First-principles data

1. Nb2Pt2Se5Te3 (P3m1): DFT (LDA) (remark: doubtful: the average over energy may be far from the value at the Fermi level itself, and can even change the other way) density of electronic states g(E) within roughly 0.4 eV on either side of the Fermi level 0.531 states/eV per atom
2. Pd3InSn2Sb6 (R-3): BEEF-vdW density of electronic states g(E) within roughly 0.4 eV on either side of the Fermi level 0.565 states/eV per atom
3. WGa (I41/amd): optB88-vdW density of electronic states g(E) within roughly 0.4 eV on either side of the Fermi level 0.615 states/eV per atom
4. PtNi (R-3m), spins ferromagnetic: WC density of electronic states g(E) within roughly 0.4 eV on either side of the Fermi level 1.446 states/eV per atom, spin polarization near EF -45.87 %, max. atomic spin moment ms 0.745 μB; vs experiment: Ni0.5Pt0.5 (alloy, Fm-3m): ordered moment 0.28 μB (for Ni, magnetic diffuse neutron scattering)
5. Cs2CrClBr5 (I4mm), spins antiparallel between neighbouring (110) planes: DFT-PBEsol density of electronic states g(E) within roughly 0.4 eV on either side of the Fermi level 0.986 states/eV per atom, max. atomic spin moment ms 2.183 μB, E − E(FM start) 27.69 meV per Cr atom
6. RbLi2CrO4 (I-42m), FM ordering: vdW-DF-cx density of electronic states g(E) within roughly 0.4 eV on either side of the Fermi level 0.301 states/eV per atom, spin polarization near EF 95.85 %, max. atomic spin moment ms 0.858 μB
7. CaCoIn (Pnma), pressurized to 0.5 GPa: r2SCAN+SOC density of electronic states g(E) within roughly 0.4 eV on either side of the Fermi level 0.973 states/eV per atom
8. YRu3AlSn (P-6m2): DFT-PBEsol density of electronic states g(E) within roughly 0.4 eV on either side of the Fermi level 1.125 states/eV per atom